Simulation summary

Calculations on Ge₄MgNi₇O₁₆ (R-3m) with HSE06 yield a volume of 10.0 Å³/atom. With r2SCAN, we obtain for Ni₂Sc₅Sn (I4/mcm) a volume of 20.1 Å³/atom. Calculations on CsSc₉Se₁₂ (P31m) with r2SCAN yield a volume of 26.9 Å³/atom. Calculations on Al₇As₆LiSe₂ (Pmc2₁) with r²SCAN+rVV10 yield a volume of 22.8 Å³/atom. With HSE06, we obtain for Al₂LuO₆Y (Pmn2₁) a volume of 10.0 Å³/atom. Calculations on Pt₂ScZn (Fm-3m) with r2SCAN yield a volume of 15.8 Å³/atom. Calculations on C₂Sb₂TaZr₂ (R-3m) with r2SCAN yield a volume of 18.8 Å³/atom. With vdW-DF3-opt2, we obtain for diboron trisulfide (Cm) a volume of 17.5 Å³/atom. As measured, B2S3 (P21/c) has a volume of 20.04 Å³/atom (diffraction). Calculations on BeHfPt₅ (P4/mmm) with r2SCAN yield a volume of 15.1 Å³/atom. Calculations on trimagnesium diantimonide (P-3m1) (ISPIN = 1) with r²SCAN+rVV10 yield a volume of 25.9 Å³/atom. Measurements on Mg3Sb2 (P-3m1) find a volume of 26.18 Å³/atom (diffraction). With r²SCAN+rVV10, we obtain for BBa₂S₆ (P2₁/c) a volume of 25.1 Å³/atom. Experimentally, it has a volume of 25.32 Å³/atom (296 K, diffraction). Calculations on Ag2CdSnS4 (Pm) with r²SCAN+rVV10 yield a volume of 24.4 Å³/atom. Calculations on Bi4HgW3O16 (Cc) with r2SCAN yield a volume of 14.1 Å³/atom. With r2SCAN, we obtain for IrMnO₄ (Cmmm) a volume of 10.1 Å³/atom. Calculations on spinel GaO₄V₂ (Fd-3m) with r2SCAN yield a volume of 10.4 Å³/atom. Calculations on Hf₇Li₈N₁₂ (C2/m) with LDA yield a volume of 10.1 Å³/atom.